Computed values

In experiments on Mn2O3 (Ia-3), the density is 4.81 g/cm³ (given as specific gravity). In experiments on Mn2O3 (phase not stated), the cohesive energy is 4.71 eV per atom (heats of formation). Calculations on Mn$_{2}$O$_{3}$ (space group C2/c) with r2SCAN yield a ρ$_{calc}$ of 5.14 g/cm3, an E$_{hull}$ (compound itself excluded from the hull) of 28 meV per atom and a cohesion energy of 5.04 eV per atom.
Calculations on Co$_{15}$Ga$_{2}$Sm$_{2}$ (space group R$\bar{3}$m) with r2SCAN (remark: 4f moments left out) yield a maximum magnetic moment on an individual atom of 1.84 μ_B, a saturation magnetisation μ_0M_s of 1.12 T, an absolute spin polarisation at the Fermi level of 51 % and an energetic preference for ferromagnetism over the lowest-lying alternative ordering of 127 meV per magnetic atom.
Calculations on CrCsF$_{3}$ (space group P4/mmm) with r2SCAN+U yield a ρ$_{calc}$ of 4.99 g/cm3 and an E$_{hull}$ (compound itself excluded from the hull) of 99 meV per atom.
When Fe3O7P (R3m) is measured, the volume is 11.54 Å³/atom (diffraction). With r2SCAN, we obtain for grattarolaite (Fe$_{3}$O$_{7}$P) a volume of 11.5 A^3/atom.
With r2SCAN+rVV10, we obtain for Cl$_{6}$KNb (space group C2/c) a magnetization M of 0.00 μ_B/atom.
With r2SCAN, we obtain for Na6O2Se (space group Fm-3m) a ρ$_{calc}$ of 2.24 g/cm3, an E$_{hull}$ (compound itself excluded from the hull) of 93 meV per atom and a cohesion energy of 2.86 eV per atom.
Calculations on GaLa$_{3}$MgS$_{7}$ (space group P6$_{3}$) with HSE06 yield a calculated band-gap energy of 3.31 eV.
Calculations on La2AlO3N (space group P4/nmm) with r2SCAN yield a ΔH$_{f}$ of -2.96 eV per atom.
Calculations on Br$_{2}$Se$_{3}$ (space group C2/m) with HSE06 yield a calculated E$_{g}$^dir of 2.51 eV.
Calculations on SrFeO2F (space group Ima2) with r2SCAN+U yield a calculated E$_{g}$^dir of 2.84 eV.
Calculations on ClHLi$_{2}$O (space group Pmma) with r2SCAN+rVV10 yield a magnetization M of 0.00 μ_B/atom.
With r2SCAN, we obtain for AgMg$_{2}$ (space group I4/mmm) a ΔH$_{f}$ of -0.15 eV per atom.
Calculations on SrCuF6 (space group R-3m) with r2SCAN yield a ΔH$_{f}$ of -2.43 eV per atom.
Calculations on ordered Cd$_{0.5}$Zn$_{0.5}$S (space group I$\bar{4}$2d) with r2SCAN yield an energy released on O$_{2}$ uptake of 3.81 eV per molecule and an O$_{2}$ mass uptake (step 1) of 26.5 %.
Calculations on AsCo$_{2}$Pt$_{8}$ (space group P4/mmm) with r2SCAN yield a maximum magnetic moment on an individual atom of 2.30 μ_B, a saturation magnetisation μ_0M_s of 0.00 T, an absolute spin polarisation at the Fermi level of 0.0 % and an energetic preference for ferromagnetism over the lowest-lying alternative ordering of -14 meV per magnetic atom.
Calculations on NBrCl4 (space group R3m) with optB86b-vdW yield a magnetization M of 0.00 μ_B/atom.